First-principles data

Cs2TlAgBr6 (Fm-3m) | AM05 | volume: 34.4 Å³/atom
Pd2ZrGa (No. 225) | vdW-DF2 | volume: 18.3 Å³/atom
SrFe2As2 (No. 139) | BEEF-vdW | volume: 19.7 Å³/atom; vs lab value: volume 19.04 Å³/atom (diffraction)
K3Nb2AsSe11 (Cc) | r²SCANh | volume: 28.9 Å³/atom; vs lab value: volume 27.76 Å³/atom (diffraction)
eitelite Na2Mg(CO3)2 | AM05 | volume: 10.7 Å³/atom; vs lab value: volume 10.52 Å³/atom (diffraction)
Mn15Si26 (No. 122) | BEEF-vdW | volume: 11.9 Å³/atom; vs lab value: volume 12.18 Å³/atom (diffraction)
Rb2CuCl4 (No. 64) | PBE+D3 | volume: 28.1 Å³/atom; vs lab value: volume 28.70 Å³/atom (diffraction)
chalcopyrite CdSnP2 (I-42d) | r²SCAN+rVV10 | volume: 25.2 Å³/atom
Pb4Ga4GeS12 (P-421c) | HSE06+D3 | volume: 22.5 Å³/atom; vs lab value: volume 23.43 Å³/atom (293 K, diffraction)
elpasolite Cs2AgInCl6 | GGA-PBEsol | volume: 28.0 Å³/atom; vs lab value: volume 28.68 Å³/atom (213 K, diffraction)
CdI2-type TiCl2 | optB88-vdW | volume: 20.5 Å³/atom
Ag8GeS6 (No. 33) | vdW-DF3-opt2 (remark: it relaxed far from the starting structure) | volume: 19.8 Å³/atom; vs lab value: volume 19.99 Å³/atom (diffraction)